DFT results

O2Ti(B) (space group C2/m), -0.75% uniaxial strain parallel to [010] by DFT-PBEsol → longest Ti–neighbour distance in the first coordination sphere 2.132 angstrom, avg. transverse strain εT 0.235 %
CCaO3 (space group Pnma), constrained to the PbCO3 lattice by DFT-PBEsol → electron band mass 1.01 mₑ
AlBiO6Sc2 (space group P-6m2) by DFT-PBEsol → electron band mass 0.68 mₑ
Ba2S3Zn (space group P-6) by SevenNet-0 (machine-learned potential) → volume per atom 37.7 A^3/atom [experimental value: Ba2S3Zn (Pnma): volume 26.74 Å³/atom (diffraction)]
ordered Cd0.8Hg0.2S (space group I-4m2), +4.5% shear, axes [100] and [001] by DFT-PBE → average nearest-neighbor distance 2.565 angstrom, d_min(Hg–first shell) 2.591 angstrom, longest Hg–neighbour distance in the first coordination sphere 2.597 angstrom
AlAuCl4 (space group C2/m), P = 2 GPa by PBE+D3(BJ) → volume per atom 21.0 A^3/atom
BiSbTe3, 2D form by DFT-PBE → ionization potential 5.05 eV
BiCa2O6Ta (space group P2_1/c) by DFT-PBE (remark: doubtful: it includes the strain energy of another functional's geometry) → heat of formation -2.43 eV/atom
GaN2Y (space group R-3m) by DFT-PBEsol → heat of formation -0.90 eV/atom
ordered Si0.5Ge0.25Sn0.25 (space group Pmm2), (001) in-plane biaxial strain of +2% by DFT (LDA) → longest Si–neighbour distance in the first coordination sphere 2.559 angstrom, lattice strain perpendicular to the (001) planes -1.768 %
HfNbO6Pb2 (space group R3m) by vdW-DF-cx (remark: doubtful: it includes the strain energy of another functional's geometry) → heat of formation -2.54 eV/atom
MgHgF4 (space group Cmmm) by DFT (LDA) → volume per atom 13.2 A^3/atom
ordered Ge0.5Si0.5O2 (space group Cmmm), +2% uniaxial strain parallel to [100] by GW (G0W0@PBE) → calculated direct gap Eg,dir 5.395 eV
PbSi5 (space group P2/m) by PET-OMAD-S (machine-learned potential) → incompressibility 71 GPa
CsLaZr2O6 (space group Amm2) by DFT-PBE → heat of formation -3.12 eV/atom
Al3PAsSb (space group P3m1) by DFT-PBEsol → heat of formation -0.32 eV/atom